Ca₃O₇Ti₂ (Pbcn) / r²SCAN / average volume per atom: 12 A^3/atom
Ba₃P₄Sb₂Sr₃ (P6̄2m) / r2SCAN+rVV10 / average volume per atom: 34 A^3/atom
Li₄O₁₈ (P2₁/c) / r²SCAN / average volume per atom: 14 A^3/atom
UOSe (P4/nmm) / r²SCAN / average volume per atom: 18 A^3/atom; vs expt.: volume = 17.48 Å³/atom (113 K, diffraction)
Ca₂Cs₃Se₆U (C2/m) / r2SCAN+rVV10 / average volume per atom: 33 A^3/atom
NiSr₈ (Fm3̄m) / r²SCAN / average volume per atom: 50 A^3/atom
L21 Fe₂GaNb / r²SCAN / average volume per atom: 14 A^3/atom
F₆MgMnZn (P3̄1c) / r2SCAN+U / average volume per atom: 12 A^3/atom
Sc2Co3Ni (P63/mmc) / r²SCAN / average volume per atom: 14 A^3/atom
ordered Rb₁.₅Li₀.₅TcO₄ (P3̄m1) / r²SCAN / average volume per atom: 17 A^3/atom
C₁₈H₁₁BF₅NO (P1̄) / r2SCAN+rVV10 / average volume per atom: 10 A^3/atom
NaRb₃Se₈U₃ (C2/m) / r2SCAN+rVV10 / average volume per atom: 33 A^3/atom